Simulation summary

CHfN₂Ti₂ in Imm2, (010) facet, 6.5 Å film / DFT-r2SCAN / surface energy: 1.62 J/m^2
CdF2 in I4/mmm, O substituting for F, under -1.2% of biaxial strain in the (001) plane, 6.25% O / PBE+D4 / net magnetic moment of the simulation cell (spin only): 1 μB / maximum local spin moment: 0.585 μB
TiSiN2O in Cc, (010) surface, 8.7 Å film / DFT-r2SCAN / valence band maximum below the vacuum level: 5.27 eV
CdHg₂Te₅Zn₂ in Cm, neutral Te-site vacancy (next to 2 Hg and 2 Zn), 30-atom cell, from the pure elements / DFT (LDA) / formation energy: 2.01 eV
In in I4/mmm, (001) surface, 11.4 Å film / DFT-PBEsol (remark: doubtful) / density of states N(E) averaged over approximately EF ± 0.2 eV: 0.629 states/eV per atom
rock-salt OZn / DFT-PBE / atomic volume: 10.2 Å3/atom [experimental value: OZn (P63mc): volume 11.90 Å³/atom (298 K, diffraction)]
MoSi₄Ti in F222, (110) facet, 6.1 Å film / rVV10 / density of states N(E) averaged over approximately EF ± 0.2 eV: 0.640 states/eV per atom
HfSiC2 in Cmc21, neutral O interstitial, under +1.5% of biaxial strain in the (10-10) plane (on the ordered crystal's own axes), 32-atom cell, from the pure elements / DFT-PBEsol / formation energy: -2.09 eV